{"compound": "w-indium(III) nitride", "system": "+1% uniaxial strain along [0001]", "experimental value": "unstrained InN (P63mc): volume 15.39 Å³/atom (diffraction)", "method": "GFN1-xTB (tight binding)", "volume per atom [Å^3/atom]": 17.5}
{"compound": "L12 Pd3Sn", "method": "PBEsol", "GH [GPa]": 67.36, "isotropic Young's modulus in the Voigt–Reuss–Hill (VRH) scheme [GPa]": 179.6, "stiffness matrix element C11 [GPa]": 246.2, "stiffness matrix element C12 [GPa]": 145.7, "stiffness matrix element C44 [GPa]": 81.94, "ν (Hill average)": 0.333}
{"compound": "phi-AgIn2", "space_group": "I4/mcm, no. 140", "system": "at 2 GPa", "experimental value": "AgIn2 (CuAl2 type, I4/mcm) at ambient pressure: a = 6.883, c = 5.615 Å", "method": "PBEsol", "lattice parameter a [Å]": 6.734, "cell parameter along the c axis [Å]": 5.606, "density [g/cm^3]": 8.820, "mean nearest-neighbour distance [Å]": 2.872, "minimum first-shell distance around In [Å]": 2.907, "first-shell In bond distance (max.) [Å]": 3.602}
{"compound": "delafossite copper scandium oxide", "space_group": "R-3m, no. 166", "method": "MACE-MPA-0 (machine-learned potential)", "heat of formation [eV atom⁻¹]": -2.51}
{"compound": "chalcopyrite lithium indium telluride", "method": "PBEsol", "stiffness matrix element C44 [GPa]": 14.91, "highest Γ-point phonon frequency of the simulation cell [cm^-1]": 328.5, "ν (Hill average)": 0.325, "longitudinal sound velocity vl (polycrystalline) [km s⁻¹]": 2.873, "transverse elastic wave velocity in the polycrystal [km s⁻¹]": 1.463, "elastic Debye temperature θD [K]": 153.1}
{"compound": "ZrSiC2", "space_group": "R3m", "method": "mBJ", "calculated band gap [eV]": 1.54}
{"compound": "Li3Al2", "space_group": "R-3m", "method": "r2SCAN", "density of states N(E) averaged over approximately EF ± 0.2 eV [states/eV per atom]": 0.182}
{"compound": "SrCdGe", "space_group": "P-6m2, no. 187", "method": "PBEsol", "volume per atom [Å^3/atom]": 27.0}